DFT results

Compound; Space group; System; Theory; Remark; Result; measured
TiTa2CN2; P-3m1; -; WC; -; ΔHf -1.25 eV/atom; -
hexagonal MoB4 (molybdenum tetraboride); P6_3/mmc; -; DFT (r2SCAN); -; ΔHf -0.26 eV/atom; -
tetragonal Si5Sn; I-4m2; -; GFN1-xTB (tight binding); -; average volume per atom 23.4 Å^3/atom; -
rhombohedral Sc5InAlN7; R3m; -; DFT (LDA); doubtful: it includes the strain energy of another functional's geometry; ΔHf -1.90 eV/atom; -
orthorhombic ScNi4In; Cmmm; -; HSE12s; -; theoretical band gap 0.00 eV; -
tetragonal Nb2Cu; I4/mcm; -; PET-OMat-S (machine-learned potential); -; ΔHf 0.11 eV/atom; -
rhombohedral Ge5Si3; R3m; -; MACE-MPA-0 (machine-learned potential); -; min. optical phonon freq. at Γ (imag. as negative) 61.32 cm-1; -
orthorhombic Ru2CuAl3; Cmmm; lattice fixed to that of Ru2AuAl3; hybrid DFT (HSE06); -; density of states within about 0.2 eV of the Fermi energy 0.233 states/eV per atom; -
monoclinic PdGeS4; P2/m; 8 GPa; DFT (r2SCAN); -; theoretical band gap 0.00 eV; -
zinc-blende SrO; F-43m; -; r2SCAN+SOC; -; theoretical minimum vertical band gap 3.724 eV; SrO (NaCl type, Fm-3m): smallest direct gap 5.79 eV (single crystal, 2 K, direct gap at X point)
cubic MgZrCu4; F-43m; -; DFT (r2SCAN); -; theoretical band gap 0.00 eV; -
epsilon-Hf3N2; -; -; DFT (r2SCAN); -; "ρ_calc 13.50 g cm⁻³; average nearest-neighbor distance 2.268 angstrom; lattice constant a 3.209 angstrom; c-axis lattice parameter 23.31 angstrom; average distance from the Hf site to its first coordination shell 2.273 angstrom"; a = 3.206, c = 23.26 Å (ε, X-ray powder diffraction)
hcp palladium; -; -; DFT (r2SCAN); -; B0 184 GPa; Pd (Fm-3m): bulk modulus 180.8 GPa (298 K, isothermal)
cubic antiperovskite Ca3AuN; -; -; DFT (r2SCAN); -; average volume per atom 22.2 Å^3/atom; volume 22.42 Å³/atom (diffraction)
trigonal CdHgZn2Se4; P3m1; +6.75% [11-20]/[1-100] shear strain; HLE17; -; theoretical minimum vertical band gap 0.837 eV; -
tetragonal LiBaAs; P4/nmm; -; SevenNet-l3i5 (machine-learned potential); -; ΔHf -1.00 eV/atom; -
orthorhombic BaP; Immm; -; DFT (r2SCAN); without LO-TO splitting; highest phonon wavenumber at q = 0 (without LO–TO splitting) 424 cm-1; -
monoclinic CaZnF5; C2/c; -; hybrid DFT (HSE06); -; density of states within about 0.4 eV of the Fermi energy 0.357 states/eV per atom; -
CuAgCdSiSe2Te2; P1; -; hybrid DFT (HSE06); -; ΔHf -0.39 eV/atom; -
Bi2TiO5; Cmc21; -; DFT (r2SCAN); -; ΔHf -2.07 eV/atom; -
orthorhombic Cs4Mg2Cd2AsP3; Fmm2; -; DFT (PBEsol); -; energy relative to the composition-weighted average of Cs2MgCdP2 and Cs2MgCdAs2 in their P-4m2 forms 1.702 meV per atom; -
NiAs-type magnesium selenide; P6_3/mmc; -; HSE12; -; theoretical minimum vertical band gap 3.724 eV; MgSe (zinc blende, F-43m): band gap 4.05 eV (300 K)
monoclinic RbKNa4H6; C2/m; -; HISS; -; theoretical band gap 4.46 eV; -
monoclinic Pd4InGaAl4; C2/m; uniaxial strain ∥ [001]: -1%; hybrid DFT (HSE06); -; average volume per atom 16.7 Å^3/atom; -
Y4FeRuNi2; I4/mmm; -1.5% biaxial strain in the (110) plane; DFT (r2SCAN); -; "density of states within about 0.2 eV of the Fermi energy 0.385 states/eV per atom; strain energy 5.517 meV per atom; direction-averaged in-plane stress σip (positive for tension) -3.176 GPa"; -
Pt2Mo-type VNi2; -; (010)-plane biaxial strain: -1.6%; OFR2; -; "density of states within about 0.2 eV of the Fermi energy 0.825 states/eV per atom; average vF 3.680 10⁵ m/s"; -
monoclinic BaSrMo2O8; Pm; (100)-plane biaxial strain: +0.8%; DFT (r2SCAN); without LO-TO splitting; highest phonon wavenumber at q = 0 (without LO–TO splitting) 923 cm-1; unstrained BaSrMo2O8 (alloy, I41/a): highest zone-centre phonon 892 cm⁻¹ (FT-Raman)
tetragonal Ca2HgNBi; P4/mmm; -; PET-OMAD-S (machine-learned potential); -; "single-crystal elastic constant C44 38.39 GPa; ν_VRH 0.302; isotropic aggregate VP 3.551 km s⁻¹; S-wave velocity of the polycrystalline material 1.892 km s⁻¹; elastic Debye temperature θD 226.0 K"; -
AuAg; Pmmn; -; DFT (LDA); -; average volume per atom 16.5 Å^3/atom; -
tetragonal BaLaAgO4; I4mm; -; OFR2; -; ΔHf -2.12 eV/atom; -
HgMg5S3Se3; P3m1; -; DFT (r2SCAN); -; electron band mass 0.25 mₑ; -
tetragonal VSb2 (vanadium diantimonide); I4/mcm; -; DFT (r2SCAN); -; average volume per atom 20.0 Å^3/atom; volume 20.18 Å³/atom (293 K, diffraction)